{"formula": "Ba4PtP", "sg": "P2/m", "case": "-1% biaxial strain in the (010) plane", "xc": "hybrid DFT (HSE06)", "V/N [Å^3/atom]": 48.1}
{"formula": "bixbyite Al2O3", "sg": "Ia-3", "observed": "Al2O3 (R-3c): volume 8.49 Å³/atom (298 K, diffraction)", "xc": "OFR2", "V/N [Å^3/atom]": 8.8}
{"formula": "CaLa₂AlO", "sg": "P4/mmm", "xc": "DFT (r2SCAN)", "V/N [Å^3/atom]": 24.6}
{"formula": "ZrVI₆", "sg": "P3̄1m", "case": "4 GPa", "xc": "PBEsol+DMFT", "remark": "not the ground state", "computed energy gap [eV]": 0.97}
{"formula": "SrRu2GeP", "sg": "I4mm", "xc": "hybrid DFT (HSE06)", "remark": "without LO-TO splitting", "highest phonon wavenumber at q = 0 (without LO–TO splitting) [cm-1]": 371}
{"formula": "VTa3CN3", "sg": "P3m1", "xc": "DFT (r2SCAN)", "ΔH_f [eV atom⁻¹]": -1.06}
{"formula": "In₂Al₃N₃P₂", "sg": "R3m", "xc": "BLYP", "density of states within about 0.2 eV of the Fermi energy [states/eV per atom]": 0.077}
{"formula": "MgTe₂ (magnesium ditelluride)", "sg": "I4/mcm", "observed": "MgTe2 (Pa-3): volume 28.89 Å³/atom (diffraction)", "xc": "DFT (r2SCAN)", "V/N [Å^3/atom]": 27.8}
{"formula": "ZnTe (zinc telluride)", "sg": "P6₄22", "observed": "ZnTe (F-43m): hole mobility 100 cm²/(V s) (298 K), hole mobility 74 cm²/(V s) (295 K, Hall mobility, Hall effect and current-voltage measurements); ZnTe (phase not stated): electron mobility 340 cm²/(V s) (single crystal, n-type, strongly illuminated); ZnTe (sphalerite, F-43m): electron mobility 340 cm²/(V s) (298 K); ZnTe (zinc blende, F-43m): hole mobility 100 cm²/(V s) (approximate)", "xc": "PBEsol on HSE06 bands with spin–orbit coupling", "remark": "doubtful", "electron mobility averaged over all directions at 300 K [cm²/(V s)]": 1823, "electron mobility perpendicular to the c axis at 300 K [cm²/(V s)]": 1638, "c-axis electron mobility μ_n (300 K) [cm²/(V s)]": 2192, "hole mobility μ_h at 300 K (averaged over directions) [cm²/(V s)]": 164.1, "hole drift mobility μ_p (⊥ c, T = 300 K) [cm²/(V s)]": 56.69, "c-axis hole mobility at 300 K [cm²/(V s)]": 378.9}
{"formula": "Ga₄Al₃PAs₆", "sg": "R3m", "xc": "SevenNet-0 (machine-learned potential)", "minimum optical phonon frequency ω_min at the Γ point (imaginary modes negative) [cm-1]": 34.12}
{"formula": "TiSiC2", "sg": "P3m1", "xc": "DFT (PBEsol)", "hole effective mass (harmonic mean over directions) [m_e]": 0.323, "G_VRH [GPa]": 77.65, "Hill Young's modulus E_H [GPa]": 203.6, "C11 [GPa]": 347.6, "C12 [GPa]": 133.9}
{"formula": "Ti₃Sn", "sg": "Pmmn", "xc": "PBEsol+SOC", "density of states within about 0.2 eV of the Fermi energy [states/eV per atom]": 1.111}